formula; space group; system; theory; remark; result; measured
orthorhombic MoNbB4; Pmmm; -; MACE-MPA-0 (machine-learned potential); -; "VRH shear modulus G 169.2 GPa; E_Hill 419.2 GPa"; -
rock-salt InN; Fm-3m; -; DFT (LDA); -; "VRH shear modulus G 110.0 GPa; E_Hill 276.4 GPa; second-order elastic constant C11 307.0 GPa; second-order elastic constant C12 131.1 GPa; second-order elastic constant C44 127.6 GPa; Voigt-Reuss-Hill Poisson ratio ν_VRH 0.257"; -
cubic InB3P4; P-43m; -; DFT (LDA); doubtful; "VRH shear modulus G 78.75 GPa; E_Hill 196.4 GPa; second-order elastic constant C11 219.0 GPa; second-order elastic constant C12 84.74 GPa; second-order elastic constant C44 87.62 GPa; Voigt-Reuss-Hill Poisson ratio ν_VRH 0.247"; -
rock-salt GaAs; -; -; GFN1-xTB (tight binding); -; "VRH shear modulus G 21.48 GPa; E_Hill 58.30 GPa; energy relative to zinc blende 213.9 meV atom⁻¹"; "GaAs (F-43m): shear modulus = 46.6 GPa; GaAs (zincblende, F-43m): Young's modulus = 120 GPa"
L21 SnNi2V; -; -; PET-OMat-S (machine-learned potential); not the ground state; "VRH shear modulus G 18.46 GPa; E_Hill 53.23 GPa; second-order elastic constant C11 154.0 GPa; second-order elastic constant C12 151.9 GPa; second-order elastic constant C44 56.61 GPa; Voigt-Reuss-Hill Poisson ratio ν_VRH 0.442"; -
cubic Sn3CdTe4; Pm-3m; -; DFT-PBE; -; "VRH shear modulus G 23.45 GPa; E_Hill 59.24 GPa; second-order elastic constant C11 104.6 GPa; second-order elastic constant C12 10.22 GPa; second-order elastic constant C44 14.09 GPa; ω_max(Γ) of the simulation cell 123.7 1/cm"; -
tetragonal TaHfPb2O6; P4/mmm; -; MACE-MPA-0 (machine-learned potential); -; "VRH shear modulus G 64.66 GPa; E_Hill 171.9 GPa; second-order elastic constant C11 299.0 GPa; second-order elastic constant C12 99.47 GPa; second-order elastic constant C13 104.5 GPa; second-order elastic constant C33 294.6 GPa"; -
Al; -; -; PET-OMAD-S (machine-learned potential); -; "VRH shear modulus G 37.25 GPa; E_Hill 96.99 GPa; second-order elastic constant C11 122.0 GPa; second-order elastic constant C12 61.32 GPa; second-order elastic constant C44 42.71 GPa; Voigt-Reuss-Hill Poisson ratio ν_VRH 0.302"; shear modulus = 26 GPa (bulk), Young's modulus = 71 GPa (face-centered cubic), C11 = 106.75 GPa (single crystal, 298 K), C12 = 60.9 GPa (fcc, single crystal), C44 = 28.3 GPa (at room temperature, on a single crystal), Poisson's ratio = 0.355 (298 K)
trigonal AlLiS2; P3m1; -; DFT-PBEsol; -; "VRH shear modulus G 17.79 GPa; E_Hill 46.95 GPa; second-order elastic constant C11 86.17 GPa; second-order elastic constant C12 40.71 GPa; second-order elastic constant C13 22.93 GPa"; -
orthorhombic CdPb3SeTe3; Pmmm; -; PET-OMat-S (machine-learned potential); -; "VRH shear modulus G 19.17 GPa; E_Hill 49.74 GPa; Voigt-Reuss-Hill Poisson ratio ν_VRH 0.298; aggregate compressional wave velocity VP 2.947 km/s; transverse sound velocity vt of the polycrystalline aggregate 1.582 km/s; Debye temperature ΘD from the average sound velocity 164.9 K"; -
orthorhombic MnCoCS; Pmn21; -; MACE-MPA-0 (machine-learned potential); doubtful: it relaxed to a cell whose proportions differ from the given one's by over 8%; "VRH shear modulus G 35.98 GPa; E_Hill 97.45 GPa"; -
TiO2; Fm-3m; on the lattice of HfO2; SevenNet-0 (machine-learned potential); -; "VRH shear modulus G 48.97 GPa; E_Hill 131.6 GPa; second-order elastic constant C11 387.8 GPa; second-order elastic constant C12 16.05 GPa; second-order elastic constant C44 10.69 GPa; Voigt-Reuss-Hill Poisson ratio ν_VRH 0.343"; "unstrained TiO2 (P42/mnm): Poisson's ratio = 0.276 (Hill average of measured elastic constants); unstrained TiO2 (rutile, P42/mnm): shear modulus = 113.1 GPa; unstrained TiO2 (tetragonal): Young's modulus = 287 GPa (293 K, polycrystal average from single-crystal data)"